r2SCAN+D3(BJ) gives tetragonal GeSeS (space group P-4m2) a volume of 23.8 Å³/atom.
mBEEF predicts that trigonal Ir3Pd2Cu intermetallic (space group P-3m1) (P = 3 GPa) has a volume of 13.4 Å³/atom.
Experiment gives unstrained InNbO4 (P2/c) a volume of 11.96 Å³/atom (diffraction). HSE06 gives monoclinic indium niobate (space group P2/c) (-2% (001) biaxial strain) a volume of 11.8 Å³/atom.
r²SCAN gives Li2TlNbO4 (space group I-42m) a volume of 14.1 Å³/atom.